At the PET-OMAD-S (machine-learned potential) level, PtIn2 (Fm-3m) shows a VRH shear modulus G of 26.67 GPa, a Young's modulus E in the Hill approximation of 73.39 GPa, a stiffness matrix element C11 of 131.5 GPa, a stiffness matrix element C12 of 82.12 GPa, a stiffness matrix element C44 of 28.08 GPa and a Voigt-Reuss-Hill Poisson ratio ν_VRH of 0.376.
According to PET-OMAD-S (machine-learned potential), rock salt ScAs has a VRH shear modulus G of 51.30 GPa, a Young's modulus E in the Hill approximation of 129.1 GPa, a stiffness matrix element C11 of 205.3 GPa, a stiffness matrix element C12 of 30.86 GPa, a stiffness matrix element C44 of 35.42 GPa and a Voigt-Reuss-Hill Poisson ratio ν_VRH of 0.258.
At the PET-OMAD-S (machine-learned potential) level, MgAgAs-type PtTiGe (at a pressure of 12 GPa) shows a VRH shear modulus G of 64.06 GPa, a Young's modulus E in the Hill approximation of 174.9 GPa, a stiffness matrix element C11 of 271.3 GPa, a stiffness matrix element C12 of 188.4 GPa, a stiffness matrix element C44 of 85.72 GPa and a Voigt-Reuss-Hill Poisson ratio ν_VRH of 0.365.
According to DFT (PBEsol), alpha-GaF3 has a VRH shear modulus G of 45.41 GPa, a Young's modulus E in the Hill approximation of 98.78 GPa, a stiffness matrix element C11 of 85.57 GPa, a stiffness matrix element C12 of -17.48 GPa, a stiffness matrix element C13 of 35.98 GPa and a stiffness matrix element C33 of 132.6 GPa.
According to DFT (PBEsol), B1 SrSe (+4.5% shear deformation between [001] and [110]) has a VRH shear modulus G of 29.14 GPa, a Young's modulus E in the Hill approximation of 72.04 GPa, a strain energy per atom of 4.026 meV/atom, a shear component of the stress tensor of 0.964 GPa and a Voigt-Reuss-Hill Poisson ratio ν_VRH of 0.236.
At the PET-OMAD-S (machine-learned potential) level, Mg2RhAu (P4/mmm) shows a VRH shear modulus G of 35.00 GPa, a Young's modulus E in the Hill approximation of 94.81 GPa, a highest Gamma-point phonon wavenumber of the calculated cell of 329.5 1/cm, a Voigt-Reuss-Hill Poisson ratio ν_VRH of 0.354, a longitudinal acoustic velocity (polycrystalline average) of 4.096 km s⁻¹ and a shear sound speed (polycrystalline) of 1.946 km s⁻¹.
According to DFT (PBEsol), zinc blende AlAs (F-43m, no. 216) (at a pressure of 8 GPa) has a VRH shear modulus G of 40.24 GPa, a Young's modulus E in the Hill approximation of 107.0 GPa, a stiffness matrix element C11 of 136.8 GPa, a stiffness matrix element C12 of 87.75 GPa and a stiffness matrix element C44 of 56.06 GPa. As measured, AlAs (F-43m) at ambient pressure has a shear modulus of 44 GPa and a Young's modulus of 116 GPa. As measured, AlAs (zinc blende, F-43m) at ambient pressure has a C11 of 119.3 GPa (300 K) and a C44 of 59.5 GPa (300 K). As measured, AlAs (zincblende, F-43m) at ambient pressure has a C12 of 57 GPa (298 K).
At the DFT (PBEsol) level, antifluorite Mg2Ge (Fm-3m, no. 225) (at a pressure of 4.5 GPa) shows a VRH shear modulus G of 49.47 GPa, a Young's modulus E in the Hill approximation of 120.2 GPa, a stiffness matrix element C11 of 135.8 GPa, a stiffness matrix element C12 of 37.71 GPa, a stiffness matrix element C44 of 49.77 GPa and a Voigt-Reuss-Hill Poisson ratio ν_VRH of 0.215. Experiment gives Mg2Ge (Fm-3m) at ambient pressure a shear modulus of 46.9 GPa (single crystal, isotropic average of measured single-crystal elastic constants), a C11 of 117.9 GPa, a C12 of 23 GPa (sound velocities) and a C44 of 47 GPa (single crystal, 298 K, adiabatic).